Simulation summary

According to r²SCAN, Ti2CoNi3ZnGa (R3m) has a density ρ of 7.82 g/cm³, a formation energy ΔEcp relative to the most competing phases of 10 meV per atom, an E_coh per atom of 4.51 eV atom⁻¹ and a density of states at the Fermi level of 0.66 per eV per atom.

At the r2SCAN+rVV10 level, chromium hafnium vanadium telluride (Cr3HfV2Te6) (P-31m) shows a heat of formation of -0.49 eV atom⁻¹.

As measured, BiNbO4 (phase not stated) has a band gap of 3.5 eV. As measured, BiNbO4 (P-1) has an optical gap of 3.36 eV (at an unstated temperature, by diffuse reflectance, on a polycrystal). According to HSE06, bismuth niobium oxide (BiNbO4) (Cc) has a calculated Eg (direct) of 4.62 eV and a calculated Eg^SOC of 3.93 eV.

At the r2SCAN+rVV10 level, BiMg2Se3F (P21/m) shows a mean atomic volume of 22.0 Å3/atom.

According to r2SCANh, CdTeO2F2 (I41md) has a heat of formation of -1.66 eV atom⁻¹.

According to r2SCAN+rVV10, HgZnSn2Sb4 (I-4) has a net magnetization of 0.00 μ_B/atom.

At the r²SCAN level, MnFe3B8 (Pm) shows a heat of formation of -0.12 eV atom⁻¹.

At the r²SCAN level, tantalum rhodium antimonide (TaRh6Sb) (Pmma) shows a heat of formation of -0.47 eV atom⁻¹.

At the r²SCAN level, HfTaFe6 intermetallic (P-6m2) shows a maximum local magnetic moment of 2.66 μ_B, a μ_0M_s of 1.34 T, an abs((N_↑ − N_↓)/(N_↑ + N_↓)) at EF of 9 % and an energy change from FM to the most stable non-FM ordering of 55 meV per magnetic atom.

At the r2SCAN+rVV10 level, ZrSi2S6 (P21/c) shows a heat of formation of -1.08 eV atom⁻¹.

According to r2SCAN+rVV10, BiAsS3 (P21/m) has a heat of formation of -0.26 eV atom⁻¹.

According to r²SCAN, manganese tungsten oxide (Mn6WO12) (R-3) has a mean atomic volume of 10.3 Å3/atom.

According to r2SCAN+U, NiSi2O5 (C2/c) (remark: the magnetic order is undecided) has a maximum local magnetic moment of 1.71 μ_B, a μ_0M_s of 0.28 T and an energy change from FM to the most stable non-FM ordering of 0.0 meV per magnetic atom.

At the r2SCAN+DMFT at 600 K with a fixed double counting, paramagnetic level, cobalt silver carbide (Co6Ag3C) (Fmmm) (double counting: fixed, bands: r2scan, kelvin: 600) shows a paramagnetic DMFT band gap of 0.0 eV, a maximum persistent local moment μ_loc (one Cartesian component, paramagnetic DMFT) of 1.11 μ_B and a highest DMFT-calculated instantaneous local moment along the quantization axis of 1.67 μ_B.

At the r²SCAN level, the (021) surface of TlNiO3 (Pnma) shows a work function Φ of 5.98 eV.

According to r2SCAN+U, copper manganese indium oxide (CuMn2InO4) (P-3m1) has a maximum local magnetic moment of 3.98 μ_B, a μ_0M_s of 0.00 T and an energy change from FM to the most stable non-FM ordering of -102 meV per magnetic atom.